Computed values

crystal	space group	case	functional	remark	result	expt.
CoPdSi$_4$	R-3m, no. 166	-1% uniaxial strain along [0001]	DFT (r2SCAN)	-	a-axis lattice constant 3.857 angstrom; unit-cell parameter c 39.21 angstrom; D$_{calc}$ 5.476 g/cm3; mean nearest-neighbour (NN) spacing 2.321 angstrom; d$_{min}$(Co–first shell) 2.214 angstrom; d$_{max}$ from Co to its first coordination shell 2.358 angstrom	-
lead monoxide	-	freestanding sheet, +1% biaxial strain in its plane	TPSS	-	E$_{vac}$ − E$_{CBM}$ 1.88 eV	-
FePtNi$_2$	P2/m, no. 10	+2.25% biaxial strain in the (010) plane, other dimensions held	DFT-PBEsol	-	calculated energy gap 0.00 eV	-
CuMnO$_2$	P-1, no. 2	+2.4% biaxial strain in the (100) plane	DFT-PBEsol	-	directionally averaged hole effective mass (harmonic mean) 1.963 m_0; highest spin magnetic moment among all atomic sites 3.484 μ_B; E(ε) − E(0) 8.491 meV/atom; average in-plane normal stress (+ tensile, − compressive) 5.171 GPa	unstrained CuMnO2 (triclinic low-temperature crednerite (C-1 setting), P-1): ordered moment = 3.03 μB (for Mn, 4 K, neutron powder diffraction)
beta-lithium aluminide	Fd-3m, no. 227	+3% uniaxial strain along [001]	DFT-PBE	-	N(E) within ~0.2 eV of E$_F$ 0.175 states/eV per atom; mean Fermi speed 5.894 10⁵ m/s; E(ε) − E(0) 1.462 meV/atom; uniaxial stress (+ tensile, − compressive) 1.151 GPa	-
ordered MgSe$_{0.5}$Te$_{0.5}$	R3m, no. 160	-	DFT (r2SCAN)	-	calculated energy gap 2.38 eV	-
lithium iridate	C2/m, no. 12	-	PET-OMat-S (machine-learned potential)	without LO-TO splitting	top zone-centre optical mode 859 cm-1	Li2IrO3 (orthorhombic hyperhoneycomb, Fddd): highest zone-centre phonon = 661 cm⁻¹ (single crystal, 300 K, polarized Raman)
PtS2	P63mc	-	DFT (LDA)	-	calculated minimum vertical band gap 0.867 eV	-
nickel(II) oxide	-	freestanding sheet, on the lattice of SnO	RPBE	doubtful	net spin moment 0.66 Bohr magnetons per atom	-
GeSb2Se4	-	sheet	rev-vdW-DF2	-	a-axis lattice constant 3.992 angstrom; mean nearest-neighbour (NN) spacing 2.784 angstrom; thickness between the outermost atoms 10.54 angstrom	-
Nb2CN	R-3m	-1% biaxial strain in the (10-10) plane	DFT-PBE	-	N(E) within ~0.2 eV of E$_F$ 0.315 states/eV per atom; mean Fermi speed 7.404 10⁵ m/s	-
rock-salt CdS	Fm-3m	started as rocksalt	PBE+D3(BJ)	-	E$_f$ -0.63 eV per atom	CdS (wurtzite, P63mc): formation enthalpy = -144.3 kJ/mol (298 K)